Task: estimate the DFT (LDA) result for PdRb₂Te₂ (Immm).
Answer: volume per atom 32.4 A^3/atom

Task: estimate the DFT-PBEsol result for silicon(IV) oxide (I4̄m2) (+1.5% biaxial strain parallel to (100)).
Answer: volume per atom 21.5 A^3/atom
In experiments on unstrained SiO2 (P3221), the volume is 12.56 Å³/atom (diffraction).

Task: estimate the rigid-ion Morse (force field) result for Sn₂CaSrO₆ (P4/mmm).
Answer: volume per atom 13.2 A^3/atom

Q: What does PBE+D3(BJ) give for WTaSe₄ (C2/m) (+1.5% biaxial strain parallel to (100))?
A: The volume per atom is 21.1 A^3/atom.

Q: What does Tersoff (force field) give for zinc-blende gallium mononitride (ε_[111] = +0.75%, uniaxial)?
A: The volume per atom is 11.4 A^3/atom.
When unstrained GaN (P63mc) is measured, the volume is 11.52 Å³/atom (diffraction).

Q: What does DFT-PBEsol give for HfSi₃O₈ (P3)?
A: The volume per atom is 18.5 A^3/atom.

Task: estimate the DFT-PBEsol result for Cd₃SbAs (Cmme) (under an applied pressure of 4.5 GPa).
Answer: volume per atom 24.6 A^3/atom

Q: What does PET-OMAD-S (machine-learned potential) give for TiZrBa₂O₆ (Fm3̄m)?
A: The volume per atom is 13.5 A^3/atom.

Q: What does DFT-PBE give for PbGe₉ (Imm2)?
A: The volume per atom is 25.8 A^3/atom.

Q: What does PW91 give for ZnLiF₃ (Cmcm) (under an applied pressure of 16 GPa)?
A: The volume per atom is 9.1 A^3/atom.

Task: estimate the MACE-MPA-0+D3(BJ) (machine-learned potential) result for AlIn₃O₆ (Cm).
Answer: volume per atom 12.3 A^3/atom

Task: estimate the DFT (LDA) result for inverse spinel magnesium orthostannate (Imma).
Answer: volume per atom 11.5 A^3/atom

Q: What does DFT-PBE give for niobium diarsenide (I4/mmm)?
A: The volume per atom is 16.9 A^3/atom.
As measured, NbAs2 (C2/m) has a volume of 18.01 Å³/atom (295 K, diffraction).

Task: estimate the DFT-PBEsol result for ZnPbTe₂ (P4̄m2).
Answer: volume per atom 35.8 A^3/atom

Task: estimate the MEAM (force field) result for Ni₉Fe₂Mn (P4/mmm) (+0.8% biaxial strain parallel to (001)).
Answer: volume per atom 11.3 A^3/atom

Q: What does DFT-r2SCAN give for Sn₃C₂Ge (P6₃mc)?
A: The volume per atom is 19.8 A^3/atom.

Task: estimate the DFT-PBE result for ZrHfSi₂ (Pmc2₁).
Answer: volume per atom 17.4 A^3/atom

Task: estimate the rSCAN result for BaGa2ZrO6 (P4/mmm).
Answer: volume per atom 11.3 A^3/atom

Q: What does SevenNet-l3i5 (machine-learned potential) give for InCuFeCr (P4mm) (remark: not the ground state)?
A: The volume per atom is 14.5 A^3/atom.

Task: estimate the SevenNet-l3i5+D3(BJ) (machine-learned potential) result for 2H β-gallium monoselenide (-1% biaxial strain parallel to (0001)).
Answer: volume per atom 24.2 A^3/atom
In experiments on unstrained GaSe (P63/mmc), the volume is 24.13 Å³/atom (diffraction).

Q: What does PET-OMAD-S (machine-learned potential) give for NbPbC2 (P-3m1)?
A: The volume per atom is 16.7 A^3/atom.

Q: What does PET-OMat-S+D3(BJ) (machine-learned potential) give for ZrHfSe₄ (C2/m)?
A: The volume per atom is 24.3 A^3/atom.

Task: estimate the EAM (force field) result for CuCoTi₂ (P4/mmm) (+1% biaxial strain parallel to (100)).
Answer: volume per atom 14.5 A^3/atom

Q: What does DFT-PBE give for MnCr₄B₂As (I4/mcm)?
A: The volume per atom is 10.4 A^3/atom.